Computed values

We ran GGA-PBEsol on alpha-nickel sulphide [P63/mmc, No. 194] (+1% equibiaxial strain in (0001)) and found that its density of states within about 0.2 eV of the Fermi level is 0.630 states/eV per atom, its mean Fermi velocity is 3.650 10⁵ m/s, its energy relative to the unstrained cell is 1.892 meV/atom and its mean in-plane stress, positive in tension is 2.500 GPa.
We ran GGA-PBE on delafossite CuTaN2 [R-3m] (+1.6% biaxial strain in the (10-10) plane, other dimensions held) and found that its hole mass (harmonic mean over directions) is 0.347 m_e, its energy relative to the unstrained cell is 9.301 meV/atom and its mean in-plane stress, positive in tension is 7.851 GPa.
When ZrWN2 [R-3m] is calculated with GGA-PBE, the density is 11.37 g/cm³, the mean distance to the nearest neighbour is 2.215 Å, the lattice constant a is 3.184 Å, the lattice constant c is 15.13 Å and the mean distance from the W site to its 6 nearest neighbours is 2.201 Å.
We ran Stillinger-Weber (force field) on monoclinic ordered CdS0.125Se0.875 [Pm, No. 6] (sheared by +2.25% between the [100] and [001] axes) and found that its energy relative to the unstrained cell is 1.303 meV/atom and its shear stress is 0.673 GPa.
We ran GGA-PBEsol on tetragonal LaIrGe [I41md, No. 109] (lattice fixed to that of LaAlGe) and found that its density of states within about 0.2 eV of the Fermi level is 0.676 states/eV per atom, its shear modulus (Hill average) is 20.22 GPa, its Young's modulus (Hill average) is 56.80 GPa, its elastic constant C11 is 127.7 GPa, its elastic constant C12 is 63.29 GPa and its elastic constant C13 is 96.68 GPa.
When rhombohedral NbSbI [R3m, No. 160] is calculated with PBE+D2, the computed band gap is 0.00 eV.
When rhombohedral SrSiSb [R3, No. 146] is calculated with GGA-PBEsol, the volume is 29.1 Å³ per atom.
We ran GGA-PBE on InAl2AsSb2 [P3m1] and found that its lowest optical phonon at the zone centre (negative if imaginary) is 36.95 cm⁻¹.
We ran SCAN on a 2D form of carbon (biaxial in-plane strain ε = +0.8%) and found that its energy relative to the unstrained cell is 4.201 meV/atom and its mean in-plane stress, positive in tension is 3.341 N/m.
In the lab, IrSi (Pnma) shows a formation enthalpy of -133.89 kJ/mol, or -0.69383 eV/atom. When MnP-type IrSi [Pnma] is calculated with DFT-LDA, the energy of formation is -0.75 eV per atom.
When BiTeCl [P63mc] is calculated with PBE+D3(BJ), the volume is 32.4 Å³ per atom.
We ran GGA-PBEsol on hexagonal PdIrGe [P63/mmc, No. 194] (pressure: 8 GPa) and found that its change in volume is -3.090 %.
We ran PBE+D3(BJ) on trigonal AuSbAsCl [P3m1, No. 156] (pressure: 2 GPa) and found that its lattice constant a is 3.665 Å, its lattice constant c is 22.54 Å, its density is 8.150 g/cm³, its mean distance to the nearest neighbour is 2.728 Å, its shortest distance from As to its first shell of neighbours is 2.601 Å and its longest distance from As to its first shell of neighbours is 2.821 Å.
When InAlSb2 [P-4m2] is calculated with GGA-PBEsol, the lattice constant a is 4.481 Å, the lattice constant c is 6.322 Å, the density is 5.040 g/cm³, the mean distance to the nearest neighbour is 2.713 Å, the shortest distance from Al to its first shell of neighbours is 2.683 Å and the longest distance from Al to its first shell of neighbours is 2.683 Å.
When rhombohedral Hf5Al2C3 [R-3m, No. 166] (pressure: 12 GPa) is calculated with r2SCAN meta-GGA, the density of states within about 0.2 eV of the Fermi level is 0.256 states/eV per atom.
When cubic RuRhAl2 [Fm-3m, No. 225] (lattice fixed to that of RuCoAl2) is calculated with GGA-PBE (remark: without LO-TO splitting), the top optical phonon is 369 cm⁻¹.
As measured, GdPd3 (Pm-3m) has a saturation moment per atom of 1.75 μB (cubic AuCu3 type, 1.8 K, isothermal magnetisation). We ran GGA-PBE on cubic GdPd3 [Pm-3m, No. 221] and found that its net moment is 1.82 μB per atom.
We ran GGA-PBEsol on orthorhombic Au3Sb [Pmm2, No. 25] and found that its density of states within about 0.2 eV of the Fermi level is 0.317 states/eV per atom and its mean Fermi velocity is 8.191 10⁵ m/s.
When cubic TaCoW2 [F-43m, No. 216] (+1% equibiaxial strain in (001)) is calculated with EAM (force field) (remark: not the ground state), the energy relative to the unstrained cell is 2.477 meV/atom and the mean in-plane stress, positive in tension is 2.566 GPa.
When orthorhombic W2Ta3 [Fmmm, No. 69] is calculated with EAM (force field), the volume is 17.0 Å³ per atom.
When Sr3TiMoO7 [I4mm] (+1.6% uniaxial strain along [100]) is calculated with GGA-PBEsol, the volume is 13.1 Å³ per atom.
When 21R-carborundum (-0.8% equibiaxial strain in (0001)) is calculated with GGA-PBEsol, the strain normal to the (0001) plane is 0.172 %.
We ran r2SCAN meta-GGA on trigonal TaWS2Se2 [P3m1, No. 156] (+1.5% equibiaxial strain in (0001)) (remark: doubtful: the average over energy may be far from the value at the Fermi level itself, and can even change the other way) and found that its density of states within about 0.2 eV of the Fermi level is 0.428 states/eV per atom.
When beta-cristobalite silicon(IV) oxide [Fd-3m, No. 227] (+1% equibiaxial strain in (111)) is calculated with PET-OMAD-S+D3(BJ) (machine-learned potential), the energy relative to the unstrained cell is 2.896 meV/atom and the mean in-plane stress, positive in tension is 2.702 GPa.